| crystal | symmetry | case | theory | remark | result | experimental value |
|---|---|---|---|---|---|---|
| VTa3O10 | Pm, No. 6 | under biaxial strain of +1.6% in the (001) plane | r²SCAN | doubtful | average electron effective mass 2.97 mₑ | - |
| ordered SnS0.5Se0.5 | Pmmn, No. 59 | - | PBE | - | lowest zone-center optical phonon frequency (negative if imaginary) -97.40 cm-1 | - |
| h-BN | P63/mmc | -2.25% biaxial strain in the (0001) plane | LDA | doubtful | harmonic mean of the directional hole effective masses 0.865 mₑ | - |
| AlScB2N4 | Pm, No. 6 | uniaxial strain ∥ [001]: -2% | PBEsol | - | calculated band gap Eg 1.93 eV | - |
| ordered Cd0.25Zn0.75O | Cm, No. 8 | ε = +2% along [100], all other strain components zero | GLLB-SC | - | calculated direct band gap 1.618 eV | Cd0.25Zn0.75O (alloy, P63mc): band gap 2.46 eV (film, near-band-edge luminescence) |
| Ni2AuAg | Pmm2 | - | MACE-MPA-0 (machine-learned potential) | without LO-TO splitting | highest Γ-point phonon frequency 206 cm-1 | - |
| ZnAg2O2 | P21/c, No. 14 | - | MACE-MPA-0 (machine-learned potential) | - | polycrystalline shear modulus in the Voigt-Reuss-Hill approximation 11.21 GPa; VRH Young's modulus 32.02 GPa; polycrystalline Poisson's ratio ν (Hill average) 0.428; longitudinal sound velocity vl (polycrystalline) 3.590 km/s; polycrystalline shear wave velocity 1.274 km/s; Debye characteristic temperature from elastic data 174.5 K | - |
| L12 Pd3Fe | Pm-3m, No. 221 | - | MACE-MPA-0 (machine-learned potential) | - | mean atomic volume 14.8 A^3/atom | - |
| Cd2SrAs2 | P-3m1, No. 164 | ε = +3% along [1-100], all other strain components zero | PET-MAD-S 1.6 (machine-learned potential) | without LO-TO splitting | highest Γ-point phonon frequency 155 cm-1 | - |
| HfSiC2 | P3m1, No. 156 | - | GW (G₀W₀@PBE) | - | calculated direct band gap 1.622 eV | - |
| Co8IrTa2Ti | Cm, No. 8 | - | LDA | doubtful: it includes the strain energy of another functional's geometry | heat of formation -0.34 eV per atom | - |
| FeZnAgF6 | P321, No. 150 | - | PBE+U | - | heat of formation -2.29 eV per atom | - |